DFT results

[LDA] ordered ZnS0.5Se0.5 in P3m1, neutral V_S defect (site 2 of 3), supercell size: 36 atoms, reference: pure elements (remark: doubtful: it includes the strain energy of another functional's geometry): formation energy = 4.2 eV
[LDA] CaCu5-type Ni5Y (remark: doubtful: it includes the strain energy of another functional's geometry): formation energy = -0.3 eV/atom [expt.: formation enthalpy -204.6 kJ/mol, or -0.3534 eV/atom (298 K, experimental value quoted from Pasturel et al.)]
[PBEsol] Cs5AgS3 in P-62m: hole mass (harmonic mean over directions) = 2.249 m_e
[PBE] ThCr2Si2-type As2BaPd2: density of states within about 0.2 eV of the Fermi level = 0.461 states/eV per atom
[PBEsol] Mo2GaC MAX phase in P63/mmc, neutral Ga vacancy, 32-atom cell: density of states within about 0.4 eV of the Fermi level = 0.568 states/eV per atom
[PW91] HfSeS in Cm: calculated band gap = 0.9 eV
[MS2] orthorhombic ZnGeN2 in Pna21: calculated smallest direct gap = 1.910 eV [expt.: band gap 3.4 eV (photoluminescence)]
[r2SCAN+D3(BJ)-ATM] Zn2InAl3O8 in Cm, Cu substituting for Zn (site 2 of 2), 1 in 4 (remark: doubtful: it includes the strain energy of another functional's geometry): substitution energy = 2.6 eV
[PBEsol] GeO8Ti3 in C222, N_O defect (site 1 of 3), dopant: N, 12.5%: lattice constant a = 5.329 Å, lattice constant b = 9.587 Å, lattice constant c = 5.320 Å, mean distance from the doped site to its 3 nearest neighbours = 1.975 Å, change in volume per atom = 1.197 %
[LDA] wurtzite InSb(11-20) surface in P6_3mc, 9.4 Å thin film: ionization potential = 4.9 eV [expt.: InSb (F-43m): ionisation energy 4.77 eV]
[PET-OMat-S (machine-learned potential)] TiPdSi2 in Pmc21: volume = 15 Å³/atom
[WC] ordered CdSe0.5Te0.5(11-20) surface in P3m1, 9.1 Å thin film: ionization potential = 5.4 eV
[r2SCAN] BrClCs2I4Sn in I4mm, neutral Cl_i defect, 36-atom simulation cell: largest shift of a host atom = 0.135 Å
[HSE06@PBE] orthorhombic GeSe, sheet, 3L: calculated band gap = 1.4 eV [expt.: GeSe (Pnma): band gap 1.26 eV (nanostructure, 4 layers, diffuse reflectance)]
[PBEsol] HfSe2, P substituting for Se in a sheet, 3.12% P: density of states within about 0.4 eV of the Fermi level = 0.182 states/eV per atom
[PBE] ordered In0.8Ga0.2As(100) surface in Imm2, 4.3 Å thin film: electron affinity = 3.6 eV